{"formula": "V5Pd", "sg": "P4/mmm", "xc": "HSE06", "remark": "without LO-TO splitting", "highest-frequency Γ mode without LO–TO splitting [cm^-1]": 316}
{"formula": "ordered CdS0.6Te0.4", "sg": "I-4m2", "xc": "PET-OMAD-S+D3(BJ) (machine-learned potential)", "remark": "without LO-TO splitting", "highest-frequency Γ mode without LO–TO splitting [cm^-1]": 284}
{"formula": "rutile germanium(IV) oxide", "case": "strained +5.4% in shear between [001] and [100]", "xc": "PBEsol", "remark": "without LO-TO splitting", "highest-frequency Γ mode without LO–TO splitting [cm^-1]": 820, "experiment": "unstrained GeO2 (rutile-type, P42/mnm): highest zone-centre phonon = 873 cm⁻¹ (300 K, micro-Raman spectroscopy)"}
{"formula": "Sc2NbB6", "sg": "P6/mmm", "xc": "PBEsol", "remark": "without LO-TO splitting", "highest-frequency Γ mode without LO–TO splitting [cm^-1]": 838}